At the MS0 level, trigonal SrMg2S3 [P-3m1] shows a theoretical electronic band gap of 3.20 eV.
At the DFT-PBEsol level, monoclinic Al3Ag [P2_1/m] shows a room-temperature resistivity of 6.9 μΩ cm.
At the DFT-HSE06 level, rhombohedral SrC6 [R-3m] shows an average DOS within approximately ±0.2 eV of the Fermi level of 0.201 states/eV per atom, an arithmetic mean of the Voigt and Reuss shear moduli of 97.34 GPa, a Hill Young's modulus EH of 238.9 GPa, an elastic stiffness coefficient c11 of 703.6 GPa, an elastic stiffness coefficient c12 of 96.33 GPa and an elastic stiffness coefficient c13 of 38.03 GPa.
As measured, AuSn2 (Pbca) has a volume of 23.88 Å³/atom (diffraction). At the DFT-r2SCAN level, AuSn2 [Pnnm] shows a volume of 25.3 Å³/atom.